Simulation summary

The (100) surface of ZrIrSi (Pnma) (9.8 Å film) was studied in SCAN+rVV10, where its computed E_g equals 0.0 eV. In experiments on bulk ZrIrSi (Pnma), the band gap is 0 eV (a metal, no gap).

Within HSE06, the (111) surface of Ni2Si (Fm-3m) (12.1 Å film) (remark: doubtful) is found to have a work function Φ of 4.5 eV. In the lab, Ni2Si (Pnma) shows a work function of 4.94 eV.

Within LDA, a P substitutional on O (P_O) (next to 2 Cd and 2 Sn) in MgCd2Sn3O6 (P1) (1 in 12) is found to have a net spin magnetisation per cell of 1 μ_B and a maximum atom-resolved spin moment of 0.361 μ_B.

Within r²SCAN, RhPdAs (P-62m) is found to have a cell volume per atom of 15 A^3/atom.

The (11-20) surface plane of CaMgAu2 (R-3m) (7.0 Å film) was studied in HSEsol (remark: doubtful: it includes the strain energy of another functional's geometry), where its surface energy equals 0.9 J/m^2.

Within rev-vdW-DF2, the (101) surface plane of RhPt (P4/nmm) (10.2 Å film) (remark: doubtful: it includes the strain energy of another functional's geometry) is found to have a surface energy of 2.4 J/m^2.

Within HISS, the (110) surface plane of V3Rh2 (I4/mmm) (8.3 Å film) is found to have a work function Φ of 4.7 eV.

Within HSE06, neutral antisite As on the Se sublattice (As_Se) in a sheet of AsSeCl (36-atom cell) (remark: doubtful) is found to have a net spin magnetisation per cell of 1 μ_B.

Within vdW-DF3-opt1, Mo2Ru3Si3Ge2 (P2/m) is found to have a near-Fermi-level density of states (DOS, window half-width ≈ 0.4 eV) of 0.632 states/eV per atom.

Within r2SCAN+D3(BJ), the (11-20) surface of Hf3O (P6322) (13.8 Å film) (remark: doubtful: it includes the strain energy of another functional's geometry) is found to have a surface energy of 2.9 J/m^2.

Within HSE06, a Ge substitutional on Al (Ge_Al) (12-fold site) in G-phase Ti6Ni7Al16 (1 in 16) is found to have a near-Fermi-level density of states (DOS, window half-width ≈ 0.4 eV) of 0.255 states/eV per atom.

Within HSE12s, the (100) surface plane of Co2Pt2Ni3 (C2/m) (8.0 Å film) is found to have a work function Φ of 4.2 eV.

Within rev-vdW-DF2, a Mo substitutional on Nb (Mo_Nb) (3-fold site) in Nb4AlC3 (P63/mmc) (12.5% Mo) is found to have a near-Fermi-level density of states (DOS, window half-width ≈ 0.4 eV) of 0.357 states/eV per atom.

An In substitutional on Po (In_Po) in PoSe3 (Im-3m) (1 in 16) was studied in LDA (remark: doubtful: the k-mesh, or the interpolation on it, may be too coarse), where its near-Fermi-level density of states (DOS, window half-width ≈ 0.4 eV) equals 0.425 states/eV per atom.

Sc3ZnAl2 (P4/mmm) was studied in HSE06, where its near-Fermi-level density of states (DOS, window half-width ≈ 0.2 eV) equals 0.381 states/eV per atom.

Rh8Ni6SnGe (Cmmm) was studied in GGA-PBEsol, where its crystal density equals 11.11 g/cm^3, its nearest-neighbor distance averaged over all atoms equals 2.551 Å, its unit-cell parameter a equals 5.405 Å, its unit-cell parameter b equals 14.00 Å, its unit cell dimension c equals 5.399 Å and its average distance from Ge to its 12 nearest neighbors equals 2.638 Å.

NbWCl8 (C2) was studied in LDA (remark: doubtful: it includes the strain energy of another functional's geometry), where its ΔH_mix relative to WCl4 (C2/m) and NbCl4 (C2/m) equals 8.675 meV/atom.

CaSc2Zn9 (C2/m) was studied in r²SCAN, where its ΔE_f equals -0.3 eV/atom.

Within r²SCAN, an O substitutional on F (O_F) (site 4 of 6) in InCrBF6 (P1) (16.7% O) is found to have a net spin magnetisation per cell of 3 μ_B and a maximum atom-resolved spin moment of 2.657 μ_B.

Cl substituting for S (site 2 of 2) in Y8C3NS4 (R-3m) (1 in 8) was studied in HSE06, where its near-Fermi-level density of states (DOS, window half-width ≈ 0.4 eV) equals 0.161 states/eV per atom.

The (110) surface plane of Zr2Pt2GaBi (I-42d) (11.2 Å film) was studied in GGA-PBEsol, where its surface energy equals 1.7 J/m^2.

CdZnPb2As4 (I-4) was studied in GGA-PBEsol, where its cell volume per atom equals 28 A^3/atom.

A neutral Ca vacancy defect (Vac_Ca) in CaAu7 (Fm-3m) (32-atom cell, Au-rich) was studied in MS-B86bl (remark: doubtful: it includes the strain energy of another functional's geometry), where its formation enthalpy equals 0.5 eV.

Within r²SCAN, Sr3AlO (Pm-3m) is found to have a unit-cell parameter a of 5.173 Å, a crystal density of 3.668 g/cm^3, a nearest-neighbor distance averaged over all atoms of 2.801 Å and an average distance from Al to its 12 nearest neighbors of 3.658 Å.